Computed values

Q: What does r2SCAN give for Ir₅PdMo₂ in Amm2, #38?
A: The density is 18.09 g/cm³, the mean distance to the nearest neighbour is 2.701 Å, the lattice constant a is 4.392 Å, the lattice constant b is 5.524 Å, the lattice constant c is 9.529 Å and the mean distance from Ir to its 12 nearest neighbours is 2.734 Å.

Q: What does PBEsol give for Ir₃RuSc₄ in I4/mmm, #139?
A: The bulk modulus is 178 GPa.

Q: What does TASK give for RuNa₂O₂Cl₄ in I4/mmm, #139 (remark: doubtful)?
A: The mean electron mass is 2.99 m_e.

Q: What does r2SCAN give for Zn₂PbSnSeTe₃ in Pm, #6?
A: The energy of formation is -0.44 eV/atom.

Task: estimate the r2SCAN result for Al₃GaN₃As in P3m1, #156 ((0001) in-plane biaxial strain of -2.4%).
Answer: volume 12.8 Å³/atom

Q: What does r2SCAN+SOC give for YAg₂RbCl₆ in R3̄, #148?
A: The calculated smallest direct gap is 3.756 eV.

When unstrained NaF (Fm-3m) is measured, the exciton binding energy is 0.8 eV (tightly bound (Frenkel) exciton). When unstrained NaF (villiaumite, Fm-3m) is measured, the refractive index is 1.327 (at 589 nm).
Task: estimate the HSE06+BSE result for villiaumite (NaF) ((111) in-plane biaxial strain of -1.5%).
Answer: binding energy of the lowest direct exciton 1.805 eV, energy of the lowest bright exciton 6.922 eV and refractive index at 589 nm with excitons 1.417

Q: What does OFR2 give for SnNiAuIn in P3m1, #156?
A: The density of states within about 0.2 eV of the Fermi level is 0.497 states/eV per atom and the mean Fermi velocity is 7.643 10⁵ m/s.

In experiments on Ge (P63/mmc), a = 3.986, c = 6.577 Å (nanostructure, synchrotron X-ray diffraction). In experiments on unstrained Ge (cubic, Fd-3m), the density is 5.323 g/cm³ (298 K).
Task: estimate the r2SCAN result for hexagonal-diamond Ge in P6₃/mmc, #194 (under uniaxial strain of -1.5% in the [11̄00] direction).
Answer: lattice constant a 3.952 Å, lattice constant c 6.605 Å, density 5.348 g/cm³, mean distance to the nearest neighbour 2.432 Å, shortest distance from Ge to its first shell of neighbours 2.432 Å and longest distance from Ge to its first shell of neighbours 2.465 Å

Task: estimate the vdW-DF3-opt2 result for Y₄Ca in I4/m, #87.
Answer: density of states within about 0.2 eV of the Fermi level 1.645 states/eV per atom

Q: What does PBEsol give for Nb₅TaC₆ in P6̄, #174?
A: The transverse speed of sound in a polycrystal is 3.239 km/s and the elastic Debye temperature is 474.5 K.

Task: estimate the PBEsol result for InGa2B2As5 in R3m (at 1.5 GPa).
Answer: calculated band gap 0.00 eV

Task: estimate the r2SCAN result for Ca₂AgBr₅ in C2/c, #15.
Answer: energy of formation -1.92 eV/atom

Q: What does SOGGA give for Al₃P₂Sb in I4̄m2, #119 ((001) in-plane biaxial strain of +2%, no out-of-plane cell relaxation)?
A: The calculated band gap is 0.90 eV.

Q: What does r2SCAN+rVV10 give for ZrHf₃CN₂ in I4mm, #107 (cell parameters taken from Hf₃NbCN₂)?
A: The density of states within about 0.2 eV of the Fermi level is 0.460 states/eV per atom.

In the lab, unstrained PdSe2 (orthorhombic puckered pentagonal layered, Pbca) shows a highest zone-centre phonon of 271.5 cm⁻¹ (300 K, Raman).
Q: What does MACE-MPA-0 (machine-learned potential) give for 1T-PdSe₂ in P3̄m1, #164 (under uniaxial strain of -2% in the [0001] direction) (remark: without LO-TO splitting)?
A: The top optical phonon is 192 cm-1.

Q: What does PET-MAD-S 1.6 (machine-learned potential) give for SnYLaSe in R3m, #160?
A: The shear modulus (Hill average) is 25.46 GPa, the Young's modulus (Hill average) is 66.64 GPa, the elastic constant C11 is 83.92 GPa, the elastic constant C12 is 36.36 GPa, the elastic constant C13 is 49.06 GPa and the elastic constant C33 is 88.21 GPa.

Q: What does optB86b-vdW give for full-Heusler SnNi₂Sc?
A: The density of states within about 0.2 eV of the Fermi level is 0.649 states/eV per atom and the mean Fermi velocity is 3.768 10⁵ m/s.

Task: estimate the PBEsol result for Al₄CS₄ in Cmc2₁, #36.
Answer: mean electronic relative permittivity 5.580 and long-wavelength refractive index (mean over directions) 2.362

Q: What does HSE06 give for Mg2Hg2Te3Se in Fmm2?
A: The highest zone-centre vibration of the computed cell is 269.0 cm⁻¹ and the energy of mixing from MgHgTe2 and MgHgSe2 in the P-4m2 structure is 6.513 meV/atom.

Q: What does PET-MAD-S 1.6 (machine-learned potential) give for ZrScMg in P3m1, #156?
A: The lowest optical phonon at the zone centre (negative if imaginary) is 98.79 cm⁻¹.

Q: What does PET-OMat-S (machine-learned potential) give for CdAg₂SiSe₂S₂ in Pc, #7?
A: The volume is 24.6 Å³/atom.

Q: What does r2SCAN+rVV10 give for Hf₂ZrSSe₅ in P3m1, #156 (under uniaxial strain of -1.5% in the [112̄0] direction)?
A: The lattice constant a is 3.740 Å, the lattice constant c is 18.48 Å, the density is 6.549 g/cm³, the mean distance to the nearest neighbour is 2.639 Å, the shortest distance from Se to its first shell of neighbours is 2.658 Å and the longest distance from Se to its first shell of neighbours is 2.704 Å.

Q: What does WC give for Ta2Nb3W in R-3m?
A: The density of states within about 0.2 eV of the Fermi level is 0.441 states/eV per atom.